monoclinic zirconium dioxide in #14 was studied in PBE, where its lattice parameter along the a axis equals 5.190 angstrom, its unit-cell parameter b equals 5.243 angstrom, its c-axis lattice parameter equals 5.379 angstrom and its conventional unit cell angle β equals 99.68 °. In experiments on ZrO2 (P21/c), a = 5.148, b = 5.203, c = 5.316 Å (on the paper's own axes).